First-principles data

At the r²SCAN+D3(BJ) level, Cs2GeF2Cl4 (space group I4/mmm, tetragonal) shows a theoretical minimum direct band gap of 3.535 eV.
At the N12-SX level, HfSnPt2Se8 (space group P2/m) (+2.4% uniaxial strain along [100], other dimensions held) shows a theoretical Eg of 0.93 eV.
At the GGA-PBEsol level, Ba2Nb2O7 (space group C2/m, monoclinic) (remark: doubtful) shows a me* of 0.59 m_0.
According to r²SCAN, chalcopyrite zinc silicon phosphide (+1.5% equibiaxial strain in (001)) has a unit-cell parameter a of 5.454 Å, a lattice parameter c of 10.31 Å, a ρ of 3.366 g/cc, a mean distance to the closest neighbouring atom of 2.291 Å, a shortest Zn–neighbor distance in the first coordination shell of 2.380 Å and a longest center-to-vertex distance in the Zn coordination polyhedron of 2.380 Å. Experimentally, unstrained ZnSiP2 (I-42d) has a = 5.4, c = 10.44 Å and a density of 3.39 g/cm³ (X-ray).
According to HSE, GaBP2 (space group P-4m2) (at 8 GPa) has a theoretical Eg of 0.92 eV.
According to r²SCAN+SOC, HfZrRu2P2 (space group P-4m2, tetragonal) has a mean density of states in a window of roughly ±0.2 eV centred on EF of 1.091 states/eV per atom.
At the DFT-LDA level, TiZn2Si (space group P4/mmm, tetragonal) (+2% equibiaxial strain in (001)) shows a lowest zone-center optical phonon frequency (negative if imaginary) of 156.2 cm^-1.
At the LDA (VWN) level, Sr2RuAlO6 (space group Fm-3m) (remark: not the ground state) shows a magnetic moment per atom of 0.16 μ_B/atom.
According to r²SCAN, Cs2Mg2PAs (space group P4mm, tetragonal) has an E_f of -0.81 eV per atom.
According to G0W0+BSE, calcium titanate (space group R3c, rhombohedral) has a binding energy of the first direct exciton of 0.692 eV, an excitation energy of the lowest-lying bright excitonic state of 4.627 eV and a RI at 589 nm (incl. excitons) of 2.249. Experimentally, CaTiO3 (perovskite, Pnma) has a refractive index of 2.38 (at 589 nm, mean index).
At the r²SCAN level, Nb11Fe (space group Immm, orthorhombic) shows a mean density of states in a window of roughly ±0.4 eV centred on EF of 1.099 states/eV per atom.
According to GGA-PBEsol, Mg2SnSe4 (space group I-42m, tetragonal) has an elastic stiffness c13 of 23.75 GPa, an elastic stiffness c33 of 34.71 GPa, an elastic stiffness c44 of 19.51 GPa, a polycrystalline Poisson's ratio ν (Hill average) of 0.307, a vL (polycrystal) of 3.088 km/s and an aggregate shear-wave velocity VS of 1.628 km/s.
At the GGA-PBEsol level, PdCuSb2 (space group P-3m1) (remark: without LO-TO splitting) shows a highest phonon wavenumber at q = 0 (without LO–TO splitting) of 222 cm^-1.
At the r²SCAN level, InGa2AlAs4 (space group Cm, monoclinic) (remark: doubtful) shows a static dielectric constant κ of 13.1.
According to r²SCAN, Sr2Ni2Ru2Si3Ge (space group C2) (-1.5% biaxial strain in the (001) plane) has a theoretical Eg of 0.00 eV.
According to r²SCAN, Au4AgIn (space group C2/m, monoclinic) has a mean density of states in a window of roughly ±0.2 eV centred on EF of 0.292 states/eV per atom, a direction-averaged Drude plasma frequency of 8.017 eV and a (ρλ)_avg over directions of 9.856 10⁻¹⁶ Ω m².